Simulation summary

Task: estimate the hybrid DFT (HSE06) result for RbLiH2Br2Cl2 (C2, #5) (44% unlike-species pairs, C2 ordering).
Answer: volume 27.7 A^3/atom

Task: estimate the DFT-PBEsol result for Hg2Be3Se3Te2 (Cm, #8) (+2% uniaxial deformation along [010]).
Answer: volume 23.4 A^3/atom

Q: What does r2SCAN+D3(BJ) give for MgAl2SnO6 (P-3m1, #164)?
A: The volume is 11.0 A^3/atom.

Task: estimate the DFT-PBEsol result for RuAuF6 (P-31c).
Answer: volume 14.6 A^3/atom

Q: What does DFT (LDA) give for rock-salt PuBi?
A: The volume is 30.3 A^3/atom.

Task: estimate the DFT (r2SCAN) result for SrY2S3 (P-3m1, #164) (17% unlike-species pairs, P-3m1 ordering).
Answer: volume 22.9 A^3/atom

Q: What does PET-OMat-S (machine-learned potential) give for WO3 (P-421m) (-0.8% uniaxial strain along [001]) (remark: doubtful)?
A: The volume is 14.3 A^3/atom.
In experiments on unstrained WO3 (P21/c), the volume is 13.24 Å³/atom (diffraction).

Task: estimate the hybrid DFT (HSE06) result for Mg2AlSi2 (Immm) (+1.6% uniaxial strain along [010]).
Answer: volume 18.2 A^3/atom

Q: What does DFT-PBEsol give for Ti2TaMo (P4/mmm, #123)?
A: The volume is 16.1 A^3/atom.

Task: estimate the DFT (r2SCAN) result for Sn7S2Se2Te3 (C2/m, #12) (+3% uniaxial deformation along [100]).
Answer: volume 29.4 A^3/atom

Q: What does MACE-MPA-0 (machine-learned potential) give for RhPd4Zn5 (P4/mmm, #123)?
A: The volume is 14.3 A^3/atom.

Task: estimate the DFT (r2SCAN) result for LiC2O2 (C2/m, #12).
Answer: volume 10.9 A^3/atom

Task: estimate the rVV10 result for C4H4I2ZnN2 (Imma, #74) (under 6 GPa pressure).
Answer: volume 12.5 A^3/atom

Q: What does DFT (r2SCAN) give for Hf2ZnAl (P4/mmm, #123)?
A: The volume is 18.1 A^3/atom.

Q: What does DFT (r2SCAN) give for PtPd6Ag (P4/mmm, #123)?
A: The volume is 15.3 A^3/atom.

Task: estimate the mBEEF result for Na2AlScTe4 (P2/m, #10).
Answer: volume 28.1 A^3/atom

Q: What does PET-OMat-S (machine-learned potential) give for Hf2Ti4NiSb (Pm, #6)?
A: The volume is 17.8 A^3/atom.

Q: What does HSE06+D3(BJ) give for C14H4Te12 (P-1, #2)?
A: The volume is 19.3 A^3/atom.

Task: estimate the DFT-PBEsol result for Cr2B (I4/mcm, #140) ((001)-plane biaxial strain: -2%).
Answer: volume 8.9 A^3/atom
Experiment gives unstrained Cr2B (I4/mcm) a volume of 9.67 Å³/atom (diffraction).

Task: estimate the PET-OMAD-S (machine-learned potential) result for Y2BiO2 (I4/mmm, #139) (under 2.5 GPa pressure).
Answer: volume 19.0 A^3/atom

Q: What does hybrid DFT (HSE06) give for Sr2Pd3ZnGe4 (P-4m2, #115)?
A: The volume is 19.9 A^3/atom.

Q: What does DFT-PBEsol give for CsLiHgF6 (P-31c)?
A: The volume is 18.5 A^3/atom.

Task: estimate the DFT (r2SCAN) result for ZrSiS (P4/nmm) (-1% biaxial strain in the (110) plane).
Answer: volume 16.8 A^3/atom
Experimentally, unstrained ZrSiS (P4/nmm) has a volume of 16.95 Å³/atom (diffraction).

Task: estimate the DFT-PBEsol result for Sc5Ag4In (P4/mmm, #123) ((001)-plane biaxial strain: +0.75%).
Answer: volume 19.9 A^3/atom

Task: estimate the PET-OMat-S (machine-learned potential) result for Mn2W3Sn (Cmmm, #65).
Answer: volume 15.4 A^3/atom

Q: What does PET-MAD-S 1.6 (machine-learned potential) give for BaIr2Tl5 (Immm)?
A: The volume is 26.0 A^3/atom.

Task: estimate the DFT (r2SCAN) result for TaMo3Rh2Co2 (Fmm2, #42).
Answer: volume 13.9 A^3/atom

Q: What does r2SCAN+D3(BJ) give for CH3N3O2S (P-1, #2) (under 1.5 GPa pressure)?
A: The volume is 10.2 A^3/atom.
Experimentally, CH3N3O2S (P-1) at ambient pressure has a volume of 11.45 Å³/atom (120 K, diffraction).

Q: What does r2SCAN+D4 give for C17H22B10 (P-1, #2) (under 4 GPa pressure) (remark: doubtful: the cell isn't fully relaxed)?
A: The volume is 7.6 A^3/atom.
In experiments on C17H22B10 (P-1) at ambient pressure, the volume is 9.63 Å³/atom (293 K, diffraction).

Q: What does rSCAN give for LiHfPtGa (F-43m, #216)?
A: The volume is 15.3 A^3/atom.

Task: estimate the OFR2 result for B2 NiMn (Pm-3m, #221) ((001)-plane biaxial strain: +0.5%).
Answer: volume 11.9 A^3/atom
In the lab, unstrained NiMn (Pm-3m) shows a volume of 13.23 Å³/atom (diffraction).

Q: What does MACE-MPA-0 (machine-learned potential) give for Zr4AsSe5 (C2/m, #12) ((001)-plane biaxial strain: -1.2%)?
A: The volume is 23.6 A^3/atom.